Computed values

At the DFT (PBEsol) level, a Hg dopant on a Cd site (Hg_Cd) in CdZn3Se2Te2 [P3m1] (1 in 4) shows a substitution energy E_sub of 0.57 eV. According to PET-OMat-S+D3(BJ) (machine-learned potential), Hg4Zn4SeSTe6 [P1] has a polycrystalline transverse sound velocity of 1.519 km s⁻¹ and a Debye temperature (elastic) of 164.2 K. At the r²SCAN+SOC level, a Hf dopant on a Zr site (Hf_Zr) (6-fold site) in ZrWC2 [P3] (1 in 9) shows a substitution energy E_sub of -0.15 eV. At the DFT (PBEsol) level, Ta substituting for V (9-fold site) in V3Al [P4/mmm] (4.17% Ta) shows a mean density of states in a window of roughly ±0.4 eV centred on EF of 0.859 states/eV per atom. At the r²SCANh level, ordered GaAs0.5Sb0.5 [Cm] shows a calculated widest gap in the density of states around EF of 0.293 eV and a calculated HOMO-LUMO gap of 0.293 eV. In experiments on GaAs0.5Sb0.5 (alloy, F-43m), the band gap is 0.81 eV. According to DFT-LDA, LaPd2SbP [P4/nmm] (remark: doubtful: it includes the strain energy of another functional's geometry) has an E_f of -1.00 eV atom⁻¹. According to DFT (r2SCAN), a K dopant on a Na site (K_Na) in NaVO2F2 [P21] (1 in 4) has a substitution energy E_sub of 0.02 eV. At the DFT (r2SCAN) level, Zr4Ta2Si4C [C2/m] shows a mean density of states in a window of roughly ±0.4 eV centred on EF of 0.412 states/eV per atom, a Hill shear modulus of 52.28 GPa, a polycrystalline Young's modulus (Hill) of 133.9 GPa, an energy of mixing ΔE_mix (reference states: Zr4Ta2C5 and Zr4Ta2Si5, both in space group C2/m) of 41.59 meV per atom, a VRH Poisson's ratio of 0.281 and a longitudinal wave velocity of the polycrystalline aggregate of 4.997 km s⁻¹. At the r²SCAN-L level, an I dopant on a S site (I_S) (next to 2 Ac, 1 La and 3 Rb) in Rb2AcLaS4 [P2/m] (1 in 16) (remark: doubtful: it includes the strain energy of another functional's geometry) shows a substitution energy E_sub of 1.91 eV. According to HISS, NaCuZrTe3 [Pnma] has a calculated bandgap of 0.92 eV. At the DFT (PBEsol) level, Rh2CoRu5Ni4 [Cm] (remark: doubtful: it relaxed to a cell whose proportions differ from the given one's by over 8%) shows a total magnetic moment per atom of 0.19 Bohr magnetons per atom. At the DFT-LDA level, U2Ni12P7 [P-6] shows a mean density of states in a window of roughly ±0.4 eV centred on EF of 1.066 states/eV per atom, a spin polarization around the Fermi energy of 27.04 % and a maximum local spin moment of 1.407 μB. According to MACE-MPA-0 (machine-learned potential), Ti3VFe4 [P4/mmm] has an E_f of -0.33 eV atom⁻¹. According to DFT (PBEsol), Sr4SbTe2Cl [I4/mmm] has a mean atomic volume of 34.9 Å^3/atom. At the DFT (r2SCAN) level, Pb substituting for Bi in BiNiF6 [R-3] (1 in 4) (remark: doubtful) shows an a-axis lattice constant of 5.206 Å, a unit-cell parameter c of 14.35 Å and a relative change in mean atomic volume of -3.112 %. At the hybrid DFT (HSE06) level, the (100) surface of NaBaAgSnSe4 [I-4] (7.4 Å film) shows a calculated direct gap Eg,dir of 2.584 eV. According to hybrid DFT (HSE06), BeZnS2 [Pmc21] has an E_f of -1.06 eV atom⁻¹. According to AM05, NiAs-type TiS(11-20) surface (11.2 Å film) has a mean density of states in a window of roughly ±0.2 eV centred on EF of 0.815 states/eV per atom. According to DFT (r2SCAN), a neutral Pd-on-Rh antisite defect (Pd_Rh) in Fe2RhPd9 [P4/mmm] (48-atom cell, from the pure elements) has a defect formation enthalpy ΔHf of -0.56 eV. At the EAM (force field) level, the (001) surface of AgAl6 [I4/mmm] (13.7 Å film) shows a surface energy σ of 0.92 J/m2. At the r²SCAN+SOC level, the (001) surface of Mo [Pm-3n] (5.6 Å film) shows a work function of 4.08 eV. In experiments on Mo (Im-3m), the work function is 4.5 eV (single crystal, (001) face, thermionic emission). According to TM, Mn2Al [I4/mmm] has a mean density of states in a window of roughly ±0.2 eV centred on EF of 0.937 states/eV per atom and a ⟨vF⟩ of 2.140 10⁵ m/s. According to LC-ωPBE, MnBeTe2 [Cm] (remark: not the ground state) has a mean atomic volume of 26.3 Å^3/atom. At the DFT-LDA level, Gd2S3-type Sc2O3(100) surface (11.2 Å film) shows a calculated direct gap Eg,dir of 2.541 eV. In experiments on bulk Sc2O3 (Ia-3), the band gap is 6.0 eV (approximate). At the DFT (r2SCAN) level, Zr substituting for Hf in HfTi5N5 [C2/m] (1 in 4) (remark: doubtful) shows a substitution energy E_sub of 0.18 eV. At the MN12-SX level, a neutral Cu-on-P antisite defect (Cu_P) (7-fold site) in Ca3Mg2Cu2P4 [P-3m1] (33-atom cell) shows a calculated widest gap in the density of states around EF of 0.402 eV and a calculated HOMO-LUMO gap of 0.402 eV. According to DFT (r2SCAN), an Au dopant on a Ga site (Au_Ga) in CaZn2GaSi [I-4m2] (1 in 5) has an a-axis lattice constant of 4.037 Å, a unit-cell parameter c of 11.16 Å, a mean dopant–neighbour distance over the 8 closest atoms of 2.711 Å and a relative change in mean atomic volume of 0.004 %. According to hybrid DFT (HSE06), Hg3ZrSe2Br6 [P21/c] has a mean atomic volume of 32.2 Å^3/atom. When it is measured, the volume is 29.88 Å³/atom (diffraction). At the DFT (PBEsol) level, Ru2TaVO8 [Imm2] shows a mean density of states in a window of roughly ±0.4 eV centred on EF of 0.418 states/eV per atom, a Hill shear modulus of 106.2 GPa, a polycrystalline Young's modulus (Hill) of 281.6 GPa, a highest Γ-point phonon frequency of the simulation cell of 784.2 cm^-1, a VRH Poisson's ratio of 0.325 and a longitudinal wave velocity of the polycrystalline aggregate of 7.411 km s⁻¹. According to MACE-MPA-0 (machine-learned potential), an Al dopant on a Si site (Al_Si) in Sn3Ge8Si [P3m1] (1 in 4) has a substitution energy E_sub of -0.18 eV. At the hybrid DFT (HSE06) level, the (110) surface of Pb3SSeTe [P21/m] (7.7 Å film) shows a surface energy σ of 0.21 J/m2. At the SevenNet-l3i5 (machine-learned potential) level, Al3Ga3As2Sb4 [C222] shows a mean atomic volume of 22.5 Å^3/atom.